According to PET-OMat-S (machine-learned potential), hexagonal Mg6MnAs2 (space group P-62m) (-1.5% uniaxial deformation along [0001]) has an atomic volume of 19.5 Å3/atom.
At the revTPSS level, Nb3MoRu2 (space group P4/mmm) (-1.5% uniaxial strain along [001]) shows an atomic volume of 15.8 Å3/atom.
At the r2SCAN meta-GGA level, cubic PuZn2 (space group Fd-3m) shows an atomic volume of 18.8 Å3/atom. When it is measured, the volume is 19.47 Å³/atom (diffraction).
According to DFT (PBEsol), hexagonal RbPbGeO3F (space group P-6m2) has an atomic volume of 19.8 Å3/atom.
According to HSE06 hybrid DFT, monoclinic CdZn4Se3Te2 (space group Cm) (+0.8% (001) biaxial strain) has an atomic volume of 26.7 Å3/atom.
According to HSE06 hybrid DFT, monoclinic Cd3Zn4SSe6 (space group Cm) has an atomic volume of 25.0 Å3/atom.
At the rVV10 level, AlN (space group Fm-3m) shows an atomic volume of 8.6 Å3/atom. Experiment gives AlN (P63mc) a volume of 10.43 Å³/atom (diffraction).
At the DFT (PBEsol) level, monoclinic In4CuO7 (space group C2/m) shows an atomic volume of 13.6 Å3/atom.
According to r2SCAN meta-GGA, trigonal Sn4Pb2S3Te3 (space group P3m1) has an atomic volume of 29.0 Å3/atom.
At the SG4 level, orthorhombic La4Ir3Zn (space group Pmm2) (+4.5% uniaxial deformation along [100]) shows an atomic volume of 23.9 Å3/atom.
At the r2SCAN meta-GGA level, tetragonal FePd4Ni4 (space group I4/mmm) (-3% (110) biaxial strain) shows an atomic volume of 12.5 Å3/atom.
According to DFT-LDA, Ru (+1.5% uniaxial deformation along [11-20]) has an atomic volume of 13.1 Å3/atom. When unstrained Ru (P63/mmc) is measured, the volume is 13.57 Å³/atom (diffraction).
According to HSE06 hybrid DFT, monoclinic Cu2SiS3 (space group Cc) has an atomic volume of 17.8 Å3/atom.
At the r2SCAN meta-GGA level, Zr2Mo2CN3 (space group Imm2) shows an atomic volume of 11.4 Å3/atom.
According to DFT-LDA, trigonal In3Ga3Sb2As4 (space group P3m1) has an atomic volume of 26.6 Å3/atom.
At the rMS-RPBEl level, rhombohedral FePd (space group R-3m) shows an atomic volume of 13.7 Å3/atom.
According to DFT-LDA, trigonal In3GaP3As (space group P3m1) has an atomic volume of 24.5 Å3/atom.
According to PET-OMat-S (machine-learned potential), tetragonal Sr2CuMn3P4 (space group P-4m2) has an atomic volume of 17.8 Å3/atom.
At the DFT (PBEsol) level, Ni2CuIn (space group Fm-3m) shows an atomic volume of 12.8 Å3/atom.
At the HSE06 hybrid DFT level, monoclinic CuNbO3 (space group C2/m) (+3% uniaxial deformation along [100]) shows an atomic volume of 14.2 Å3/atom. Measurements on unstrained CuNbO3 (C2/m) find a volume of 13.54 Å³/atom (diffraction).
At the BLYP level, 4H-Ge (space group P63/mmc) shows an atomic volume of 25.7 Å3/atom. When Ge (Fd-3m) is measured, the volume is 22.64 Å³/atom (298 K, diffraction).
At the r²SCAN+D3(BJ) level, C8H5ClN4 (space group P-1) (at 1.5 GPa) shows an atomic volume of 9.9 Å3/atom. As measured, C8H5ClN4 (P-1) at ambient pressure has a volume of 11.48 Å³/atom (187 K, diffraction).
At the AM05 level, tetragonal LaPtGe2Si (space group I4mm) shows an atomic volume of 19.1 Å3/atom.
According to CHGNet 0.3.0 (machine-learned potential), trigonal RbCrTe2O8 (space group P-3) has an atomic volume of 18.1 Å3/atom.
At the DFT-LDA level, orthorhombic CSe2 (space group Pnma) shows an atomic volume of 25.5 Å3/atom.
According to optB88-vdW, tetragonal SeO2 (space group I4_1/amd) has an atomic volume of 14.3 Å3/atom. Experimentally, SeO2 (P42/mbc) has a volume of 14.65 Å³/atom (173 K, diffraction).
At the SOGGA level, Ti5AgIn4 (space group P4/mmm) shows an atomic volume of 17.9 Å3/atom.
At the r2SCAN meta-GGA level, rhombohedral AuCuBr6 (space group R-3) (-1% (0001) biaxial strain) shows an atomic volume of 26.6 Å3/atom.
According to DFT (PBEsol), cubic TlHgF3 (space group Pm-3m) (remark: doubtful: two programs disagree under PBEsol) has an atomic volume of 18.5 Å3/atom.
At the MACE-MPA-0 (machine-learned potential) level, rhombohedral Mg3Y2O6 (space group R3m) shows an atomic volume of 14.2 Å3/atom.
At the MACE-MPA-0 (machine-learned potential) level, MnFe3N4 (space group Fmm2) shows an atomic volume of 9.8 Å3/atom.
At the PET-OMAD-S (machine-learned potential) level, rhombohedral TeO3 (space group R-3c) (-1.6% uniaxial deformation along [0001]) shows an atomic volume of 12.2 Å3/atom. In experiments on unstrained TeO3 (R-3c), the volume is 11.35 Å³/atom (diffraction).